- CaAg2 (P6/mmm): HSE06 (remark: doubtful: it includes the strain energy of another functional's geometry) formation energy -0.23 eV/atom; vs expt.: CaAg2 (KHg2 type, Imma): formation enthalpy -72.31 kJ/mol, or -0.2498 eV/atom (solution calorimetry)